{"compound": "As2IrMgSe6", "space_group": "Pbca, #61", "method": "r2SCAN+rVV10", "volume per atom [Å3/atom]": 21.4}
{"compound": "GeMgMn", "space_group": "P4/nmm, #129", "method": "DFT (r2SCAN)", "volume per atom [Å3/atom]": 17.5, "observed": "volume = 17.21 Å³/atom (diffraction)"}